Computed values

WMo$_{2}$ [P$\bar{3}$m1], -1% biaxial strain in the (0001) plane / GGA-PBEsol / average volume per atom: 15.3 Å³ per atom
Ga$_{5}$AlN$_{6}$ [P3m1], -3.6% biaxial strain in the (10-10) plane / GFN1-xTB (tight binding) / average volume per atom: 12.3 Å³ per atom
CsAg$_{3}$Co$_{4}$F$_{12}$ [Amm2] / PBE+U / average volume per atom: 13.8 Å³ per atom
GaAlP$_{2}$ [R3m], +3% uniaxial strain along [1-100] / GFN1-xTB (tight binding) / average volume per atom: 22.2 Å³ per atom
Ga4Al3PAs6 [R3m], at 1.5 GPa / GGA-PBEsol / average volume per atom: 22.0 Å³ per atom
RbLiTa$_{2}$O$_{6}$ [R3m] / GGA-PBE / average volume per atom: 13.2 Å³ per atom
BaFCl [P4/nmm], +2.25% biaxial strain in the (001) plane / GGA-PBEsol / average volume per atom: 22.9 Å³ per atom [experiment: unstrained BaFCl (P4/nmm): volume = 23.25 Å³/atom (diffraction)]
ReMoO$_{6}$ [P42$_{1}$2] / LDA / average volume per atom: 13.0 Å³ per atom